According to PET-OMAD-S (machine-learned potential), hafnium tungsten molybdenum nitride (HfW₂Mo₃N₆) (P3̄m1) (+0.75% (112̄0) biaxial strain) has a ΔE vs. the undeformed cell of 2.453 meV per atom and an average in-plane stress (tensile positive) of 4.987 GPa.
According to GGA-PBE, Zr2CN (R-3m) has a volume per atom of 13 Å^3/atom.
According to GGA-PBE, ordered Cd₀.₇₅Zn₀.₂₅S (P4̄3m) has a calculated band gap of 1.2 eV.
At the MACE-MPA-0 (machine-learned potential) level, europium indium arsenide (EuIn₂As₂) (P6₃/mmc) (-1% strain applied along the [11̄00] axis) shows a volume per atom of 28 Å^3/atom. When unstrained EuIn2As2 (P63/mmc) is measured, the volume is 27.42 Å³/atom (90 K, diffraction).
According to LAK, TiSiC2 (P-4m2) (remark: doubtful: it includes the strain energy of another functional's geometry) has an E_f of -0.1 eV per atom.
According to PBE+D3(BJ), ordered AlTe₀.₅Se₀.₅ (R3m) has a harmonic mean of the directional hole effective masses of 0.341 mₑ.
At the rev-vdW-DF2 level, HfSSe (P3m1) shows a C33 of 39.54 GPa and a C44 of 11.74 GPa.
According to LAK, a sheet of SSeSnZn (fixed SnCdSSe cell) (remark: doubtful) has an ionisation energy of 4.9 eV.
According to r2SCAN meta-GGA, intermetallic LiPt₂Sn (P6₃/mmc) has a lattice parameter along the a axis of 4.465 Å, a c-axis length of 8.169 Å, a volumetric mass density of 12.14 g/cc, an average nearest-neighbour interatomic distance of 2.685 Å, a minimum first-shell coordination distance d_min of Li of 2.732 Å and a maximum distance from Li to its first-shell neighbors of 3.289 Å.
According to PET-OMAD-S (machine-learned potential), HgSe₄SiZn (I4̄) has a shear modulus (VRH average) of 17.52 GPa, a Hill Young's modulus E_H of 45.08 GPa, a C11 of 51.78 GPa, a C12 of 19.56 GPa, a C13 of 31.41 GPa and a C33 of 50.74 GPa.
According to PBE0@PBE, AsLu₃Se₃ (R3m) has a calculated band gap of 1.8 eV.
At the PBE+U level, K2Mn4Zn2O7 (P42/mnm) shows an E_f of -1.8 eV per atom.
According to GGA-PBE, zirconium titanium chromium nitride (ZrTi₂Cr₂N₅) (R3m) (uniaxial strain ∥ [0001]: +3%, transverse dimensions constant) has a mean density of states in a window of roughly ±0.2 eV centred on E_F of 0.355 states/eV per atom, a spin polarization around the Fermi energy of -22.86 %, a largest local magnetic moment (spin contribution) of 2.427 μB, a ΔE vs. the undeformed cell of 9.880 meV per atom and an applied uniaxial stress (σ > 0 for tension) of 11.03 GPa.
At the GGA-PBE level, ordered PtSi₀.₅Ge₀.₅ (Pmc2₁) (+1.5% strain applied along the [100] axis) shows a volume per atom of 16 Å^3/atom.
At the PBE+D3(BJ) level, lithium bismuth bromide (LiBiBr₄) (C2/m) shows a bulk elastic modulus of 15 GPa.
At the GGA-PBE level, ordered CdS₀.₇₅Se₀.₂₅ (P3m1) (-1.5% (0001) biaxial strain) shows a wavenumber of the lowest-lying optical phonon at the Brillouin zone centre (negative if imaginary) of 31.88 cm^-1.
At the GGA-PBE level, TaWMo2P4 (Pmm2) shows a mean density of states in a window of roughly ±0.2 eV centred on E_F of 0.384 states/eV per atom.
According to GGA-PBE, ScGaO3 (Cm) has an E_f of -2.6 eV per atom.
At the revTPSS level, ordered Hf₀.₂₅Ti₀.₇₅N (C2/m) (under biaxial strain of +4.5% in the (001) plane, other dimensions fixed) shows a mean density of states in a window of roughly ±0.2 eV centred on E_F of 0.492 states/eV per atom.
At the PBE+D4 level, Cs₂Na₂O₅Sb₂ (Cm) (remark: doubtful: it includes the strain energy of another functional's geometry) shows an E_f of -1.4 eV per atom.
At the GGA-PBEsol level, gadolinium copper oxide (Gd₂CuO₄) (I4/mmm) (fixed Pr₂CuO₄ cell) shows a net spin moment of 2.0 μB per atom.
At the DFT-LDA level, ordered Hf₀.₇₅Zr₀.₂₅Se₂ (C2/m) shows a volume per atom of 24 Å^3/atom.
According to GGA-PBEsol, intermetallic MnCoNi₆ (P4/mmm) (-1.6% (001) biaxial strain) has a volume per atom of 10 Å^3/atom.
At the optB88-vdW level, ordered Sn₀.₂₅Ge₀.₇₅O₂ (P2) (+2% strain applied along the [001] axis) shows a volume per atom of 10 Å^3/atom.